rhombohedral Al3GaO6 in R3, rhombohedral was studied in r2SCAN+rVV10, where its density equals 4.69 g/cm³, its energy above competing phases equals 7 meV/atom and its cohesive energy equals 6.19 eV/atom.
Within r²SCAN, a (101) slab of orthorhombic Gd2O7Zr2 in Amm2, orthorhombic is found to have a surface energy of 1.0 J/m².
tetragonal O5V2 in P4/n, tetragonal was studied in r2SCAN+U, where its density equals 3.41 g/cm³ and its energy above competing phases equals -61 meV/atom. In the lab, O5V2 (orthorhombic, Pmmn) shows a density of 3.35 g/cm³ (theoretical density).
WNi12Ge3 in Im-3m was studied in GGA-PBEsol, where its magnetic moment equals 0.0 μB per atom.
Within r2SCAN+U, LaCoO3 in I4/mcm is found to have a volume of 11 Å³ per atom. When LaCoO3 (Pm-3m) is measured, the volume is 11.15 Å³/atom (diffraction).
The (001) surface of Cs2Cu3Se4 in Fmmm (slab: large) was studied in RPBE (remark: relaxed again to a c axis 11% longer than its try's), where its adsorption energy of OH by RPBE equals 0.71 eV, its adsorption energy of OOH by RPBE equals 3.63 eV and its adsorption energy of OH less that of OOH by RPBE equals -2.91 eV.
Sr8PtBi5 in I-4 was studied in r2SCAN+rVV10, where its magnetic moment equals 0.0 μB per atom.
Within r²SCAN, hexagonal Hf5Te3 in P63/mcm, hexagonal is found to have a formation energy of -0.3 eV per atom.